Simulation summary

Compound, Symmetry, System, lab value, Functional, Cell volume per atom [Å³ per atom]
trigonal ordered ZnS0.5Te0.5, "P3m1, No. 156", -, -, PET-OMAD-S (machine-learned potential), 23.5
trigonal SnSi2Ge3, "P3m1, No. 156", uniaxial [1-100] strain of -1.5%, -, PBEsol, 23.4
tetragonal In5Au2, "I4/mmm, No. 139", at 8 GPa, -, PBE, 21.3
cubic perovskite TiPbO3, -, -, "TiPbO3 (P4mm): volume 12.67 Å³/atom (158 K, diffraction)", revPBE, 12.8
hexagonal Sn2W, "P6_222, No. 180", -, -, PBE, 19.9
hexagonal Mo2VC3, "P-6m2, No. 187", -, -, SevenNet-l3i5 (machine-learned potential), 10.1
lithium niobate-type FeTiO3, -, -, FeTiO3 (R-3): volume 10.53 Å³/atom (diffraction), SevenNet-0 (machine-learned potential), 10.9
B2 AuMg, "Pm-3m, No. 221", -, volume 17.48 Å³/atom (diffraction), EAM (force field), 19.1